Calculated properties

Task: estimate the DFT (PBEsol) result for ordered Ca2SiSe3.5S0.5 (space group Pm) ((100) in-plane biaxial strain of -0.8%).
Answer: V/N 24.4 Å3/atom

Task: estimate the Stillinger-Weber (force field) result for Cd6Se3STe2 (space group C2).
Answer: V/N 29.2 Å3/atom

Experimentally, unstrained LiZnP (F-43m) has a volume of 16.08 Å³/atom (diffraction).
Task: estimate the SevenNet-l3i5 (machine-learned potential) result for LiZnP (space group F-43m) (-2% biaxial strain in the (111) plane).
Answer: V/N 15.5 Å3/atom

Q: What does AM05 give for lanthanum hafnate pyrochlore?
A: The V/N is 13.9 Å3/atom.

Task: estimate the DFT (PBEsol) result for Hf2FePd9 (space group P-3m1) (remark: not the ground state).
Answer: V/N 15.0 Å3/atom

Task: estimate the DFT (PBEsol) result for Li3PTeSe3 (space group Cm) ((100) in-plane biaxial strain of -0.75%).
Answer: V/N 23.5 Å3/atom

Task: estimate the optB88-vdW result for InRuAs (space group P-62m).
Answer: V/N 18.2 Å3/atom

Q: What does CHGNet 0.3.0 (machine-learned potential) give for α-PbBiVO5 (at p = 2.5 GPa)?
A: The V/N is 15.6 Å3/atom.

Task: estimate the PET-OMat-S (machine-learned potential) result for TaNi6In (space group P-6m2).
Answer: V/N 12.6 Å3/atom

Task: estimate the DFT (PBEsol) result for AlBP2 (space group R3m).
Answer: V/N 15.8 Å3/atom

Task: estimate the rVV10 result for H2HgNCl (space group Pmma) (+0.5% uniaxial deformation along [010]).
Answer: V/N 15.4 Å3/atom

Q: What does HISS give for MoNi5 (space group P-62m)?
A: The V/N is 10.9 Å3/atom.